| compound | symmetry | system | measured | functional | remark | result |
|---|---|---|---|---|---|---|
| Mg2Ca4SSe5 | C2/m | - | - | r²SCAN | doubtful | mean electron effective mass 0.43 electron masses |
| hcp cobalt metal | P63/mmc | - | volume = 11.08 Å³/atom (diffraction) | mBEEF | - | volume 10.5 Å³ per atom |
| Au5Nb | Cmmm | - | - | r2SCAN+rVV10 | - | volume 17.4 Å³ per atom |
| CuSr2 | I4/mcm | - | - | LDA | doubtful: it includes the strain energy of another functional's geometry | formation energy 0.08 eV per atom |
| Ge3C | R3m | -2.25% uniaxial strain along [11-20] | - | HSE | - | calculated band gap 0.00 eV |
| 1T-TaS2 | P-3m1 | - | TaS2 (2H, P63/mmc): highest zone-centre phonon = 400 cm⁻¹ (Raman spectroscopy) | optB88-vdW | without LO-TO splitting | highest zone-center phonon frequency 367 cm⁻¹ |
| Zn3CdS4 | R3m | at 0.5 GPa | - | Stillinger-Weber (force field) | without LO-TO splitting | highest zone-center phonon frequency 463 cm⁻¹ |
| PdLiRbF6 | P312 | - | - | r²SCAN | doubtful | mean electron effective mass 6.75 electron masses |